First-principles data

formula & space group & case & functional & result & experiment \\
\hline
In2Al2AsSb3 & Pmm2 & +1.6% biaxial strain in the (100) plane & PBEsol & unit cell dimension a 4.359 angstrom; lattice parameter b 4.496 angstrom; cell parameter along the c axis 12.56 angstrom; volumetric mass density 4.881 g cm⁻³; mean nearest-neighbour distance 2.667 angstrom; min. In–1NN distance 2.699 angstrom & - \\
triclinic NaLiFeF5 & P-1 & - & PBE+U & unit cell dimension a 5.452 angstrom; lattice parameter b 5.852 angstrom; cell parameter along the c axis 7.460 angstrom & - \\
orthorhombic SnGe & Imm2 & +1% biaxial strain in the (001) plane & PBE & unit cell dimension a 4.431 angstrom; lattice parameter b 13.24 angstrom; cell parameter along the c axis 6.167 angstrom; volumetric mass density 5.268 g cm⁻³; mean nearest-neighbour distance 2.607 angstrom; min. Sn–1NN distance 2.697 angstrom & - \\
orthorhombic GdFe8AsP4 & Pmmn & - & PBE+U & unit cell dimension a 3.578 angstrom; lattice parameter b 10.61 angstrom; cell parameter along the c axis 9.255 angstrom & - \\
orthorhombic Y2Zr3Al3 & Amm2 & - & PBE & unit cell dimension a 5.007 angstrom; lattice parameter b 6.511 angstrom; cell parameter along the c axis 11.07 angstrom; volumetric mass density 4.900 g cm⁻³; mean nearest-neighbour distance 2.959 angstrom; min. Al–1NN distance 2.837 angstrom & - \\
hexagonal RuPt & P-6m2 & at 6 GPa & r²SCAN & unit cell dimension a 2.741 angstrom; cell parameter along the c axis 4.367 angstrom; volumetric mass density 17.31 g cm⁻³; mean nearest-neighbour distance 2.697 angstrom; min. Pt–1NN distance 2.697 angstrom; longest Pt–X distance (X = first-shell neighbor) 2.741 angstrom & - \\
orthorhombic SrPbZrTiO6 & Pmm2 & +1.5% uniaxial strain along [001] & PBE & unit cell dimension a 5.661 angstrom; lattice parameter b 5.685 angstrom; cell parameter along the c axis 4.352 angstrom; volumetric mass density 6.282 g cm⁻³; mean nearest-neighbour distance 2.063 angstrom; min. Zr–1NN distance 2.003 angstrom & - \\
tetragonal HgGeF6 & P4/mmm & - & r2SCAN+D3(BJ) & unit cell dimension a 4.097 angstrom; cell parameter along the c axis 8.790 angstrom; volumetric mass density 4.357 g cm⁻³; mean nearest-neighbour distance 1.927 angstrom & - \\
orthorhombic ScTaAl2 & Pmn21 & -1% biaxial strain in the (001) plane & PBEsol & unit cell dimension a 3.731 angstrom; lattice parameter b 7.386 angstrom; cell parameter along the c axis 5.270 angstrom; volumetric mass density 6.399 g cm⁻³; mean nearest-neighbour distance 2.624 angstrom; min. Ta–1NN distance 2.669 angstrom & - \\
TiVCo2Si2 & P21/m & +1% biaxial strain in the (001) plane & LDA & unit cell dimension a 5.982 angstrom; lattice parameter b 3.618 angstrom; cell parameter along the c axis 6.674 angstrom; volumetric mass density 6.273 g cm⁻³; mean nearest-neighbour distance 2.331 angstrom; min. Co–1NN distance 2.227 angstrom & - \\
rocksalt InTe & - & - & PBE & unit cell dimension a 6.264 angstrom; volumetric mass density 6.551 g cm⁻³; mean nearest-neighbour distance 3.132 angstrom; minimum nearest-neighbour distance for In 3.132 angstrom & a = 6.177 Å (298 K); InTe (tetragonal, I4/mcm): density 6.29 g/cm³ \\
tetragonal NbP & I41md & - & PBEsol & unit cell dimension a 3.319 angstrom; cell parameter along the c axis 11.29 angstrom; volumetric mass density 6.617 g cm⁻³; mean nearest-neighbour distance 2.518 angstrom; min. Nb–1NN distance 2.518 angstrom; longest Nb–X distance (X = first-shell neighbor) 2.524 angstrom & a = 3.332 Å, density 6.5 g/cm³ (tetragonal, 298 K) \\
monoclinic La2LuYO6 & Pm & - & PBEsol & unit cell dimension a 5.827 angstrom; lattice parameter b 3.746 angstrom; cell parameter along the c axis 6.586 angstrom; volumetric mass density 7.366 g cm⁻³; mean nearest-neighbour distance 2.253 angstrom; ∠(a, c) of the conventional cell 90.62 degrees & - \\
trigonal HfTaAlC & P-3m1 & +1.2% uniaxial strain along [0001] & PBE & unit cell dimension a 3.177 angstrom; cell parameter along the c axis 14.32 angstrom; volumetric mass density 10.57 g cm⁻³; mean nearest-neighbour distance 2.392 angstrom; min. Al–1NN distance 2.905 angstrom; longest Al–X distance (X = first-shell neighbor) 3.177 angstrom & - \\
NaNiRhF6 & P42nm & - & PBE+U & unit cell dimension a 4.860 angstrom; cell parameter along the c axis 9.615 angstrom & - \\
PdZnAl6 & Pmmm & -3% uniaxial strain along [100] & PBEsol & unit cell dimension a 2.775 angstrom; lattice parameter b 5.657 angstrom; cell parameter along the c axis 7.775 angstrom; volumetric mass density 4.540 g cm⁻³; mean nearest-neighbour distance 2.702 angstrom; min. Pd–1NN distance 2.674 angstrom & - \\